Computed values

Q: What does DFT-r2SCAN give for hexagonal SnGa3Ag3 (P6_3/mmc)?
A: The volume is 19.7 Å³ per atom.

Task: estimate the DFT-r2SCAN result for hexagonal SnPdLa (P-62m).
Answer: permittivity at 633 nm (ε1) 1.2 and permittivity at 633 nm (ε2) 22

Task: estimate the DFT-HSE06 result for monoclinic Tm2HoDyN4 (P2/m) (remark: 4f levels left out).
Answer: computed least direct gap 0.93 eV

Q: What does DFT-r2SCAN give for tetragonal ordered TiMnRhGa0.5Al0.5 (P-4m2)?
A: The bulk modulus is 150 GPa.

Task: estimate the DFT-r2SCAN result for monoclinic TaO5P (Cc).
Answer: bulk modulus 81 GPa

Q: What does DFT-r2SCAN give for C15 ZrFe2 (Fd-3m)?
A: The bulk modulus is 134 GPa.
When ZrFe2 (Fd-3m) is measured, the bulk modulus is 129 GPa (polycrystal, sound velocities).

Task: estimate the r2SCAN with spin–orbit coupling result for orthorhombic FrOH·H2O (Cmc2_1).
Answer: valence spin splitting 2 meV and conduction spin splitting 0.00 meV

Task: estimate the DFT-r2SCAN result for SrIrZn (Imma).
Answer: field gradient Vzz (Sr) -2.46 ×10²¹ V/m², field gradient's asymmetry (Sr) 0.53, quadrupole coupling size (Sr) 18.2 MHz, highest NQR line (Sr) 2.96 MHz, field gradient Vzz (Zn) 8.71 ×10²¹ V/m² and field gradient's asymmetry (Zn) 0.94